Simulation summary

compound & space group & case & functional & remark & result & experimental value \\
\hline
Ga4N3As & Pmm2 & - & DFT-PBE & - & lattice parameter a 3.381 Å; b 6.956 Å; c-axis lattice parameter 4.820 Å; crystallographic density Dx 5.798 g cm⁻³; average nearest-neighbor distance ⟨dNN⟩ 2.052 Å & - \\
ordered Ge0.5Si2.5N4 & Pm, No. 6 & +1.2% biaxial strain parallel to (010) & DFT-PBEsol & doubtful & electron effective mass 0.46 m₀ & - \\
SrPbRu2O6 & Amm2 & +0.8% biaxial strain in the (001) plane & DFT-PBEsol & - & longest center-to-vertex distance in the Ru coordination polyhedron 2.048 Å; strain component in the direction normal to (001) -0.853 % & - \\
NbVN2 & Pmm2, No. 25 & -0.8% biaxial strain parallel to (001) & DFT-PBE & - & lowest optical phonon frequency at Γ (imaginary shown as negative) 255.2 cm⁻¹ & - \\
HfNb2CN2 & P3m1, No. 156 & +3% biaxial strain parallel to (0001), zero out-of-plane strain & DFT-PBE & - & N(E) within ~0.2 eV of EF 0.410 states/eV per atom & - \\
NaBiS2 & R-3m, No. 166 & pressure: 4.5 GPa & r²SCAN+D3(BJ)-ATM & - & theoretical band gap 1.8 eV & NaBiS2 (alloy, Fm-3m): band gap = 1.4 eV (nanostructure, optical absorption) \\
YSc4GaN6 & Cm, No. 8 & - & hybrid DFT (HSE06) & - & theoretical band gap 1.5 eV & - \\
cubic RuTe2 & - & pressure: 6 GPa & MACE-MPA-0 (machine-learned potential) & - & V/N 22 Å3/atom & RuTe2 (Pa-3) at ambient pressure: volume = 21.75 Å³/atom (diffraction) \\
cubic antiperovskite MgCNi3 & - & - & r²SCAN+rVV10 & - & N(E) within ~0.2 eV of EF 0.859 states/eV per atom & - \\
NaSbSTe & Pmm2, No. 25 & - & DFT (LDA) & doubtful: it includes the strain energy of another functional's geometry & enthalpy of formation -0.5 eV atom⁻¹ & - \\
ordered Hf0.5Zr1.5CrN3 & P-3m1, No. 164 & - & DFT-PBEsol & - & theoretical band gap 0.0 eV & - \\
Pb3SiGe4 & P-43m, No. 215 & - & PET-MAD-S 1.6 (machine-learned potential) & - & G_VRH 22.31 GPa; Hill Young's modulus EH 58.23 GPa; elastic stiffness coefficient c11 71.56 GPa; elastic stiffness coefficient c12 38.89 GPa; elastic stiffness coefficient c44 27.49 GPa & - \\
TaSnS4 & - & two-dimensional crystal & PET-MAD-S 1.6 (machine-learned potential) & without LO-TO splitting & ω_max(Γ) 327 cm⁻¹ & - \\
Al6P5As & R3, No. 146 & - & DFT-PBE & - & electron effective mass 0.33 m₀ & - \\
HfNbCN & R3m, No. 160 & -1.5% [0001] uniaxial strain & RPBE & - & V/N 12 Å3/atom & - \\
ordered In0.5Ga0.5AlSe3 & R3, No. 146 & - & DFT-PBEsol & - & V/N 22 Å3/atom & - \\
Ga3PSb2 & P3m1, No. 156 & - & DFT-PBEsol & - & V/N 26 Å3/atom & - \\
TiVO4 & Pc & +3.38% shear strain between [001] and [010] & DFT (r2SCAN) & - & net spin moment 0.2 μ_B/atom & - \\
ordered Ga0.125Al0.875As & C2/m, No. 12 & -1.5% [100] uniaxial strain & DFT-PBEsol & - & V/N 18 Å3/atom & - \\
ScNbO4 & P-4m2, No. 115 & at the lattice parameters of YNbO4 & mBJ & doubtful & electron effective mass 0.87 m₀ & - \\
TlBPAs & R3m, No. 160 & - & DFT (r2SCAN) & - & V/N 20 Å3/atom & - \\
B2NP & P3m1 & +3% uniaxial strain along [0001], other dimensions held & DFT-PBEsol & - & average nearest-neighbor distance ⟨dNN⟩ 1.710 Å; shortest P–neighbor distance in the first coordination shell 1.855 Å; longest center-to-vertex distance in the P coordination polyhedron 2.042 Å & - \\
W2Mo & P-3m1, No. 164 & - & PET-MAD-S 1.6 (machine-learned potential) & - & lowest optical phonon frequency at Γ (imaginary shown as negative) 159.7 cm⁻¹ & - \\
LaGa3 & Pm-3m, No. 221 & - & AM05 & doubtful & N(E) within ~0.2 eV of EF 0.511 states/eV per atom & - \\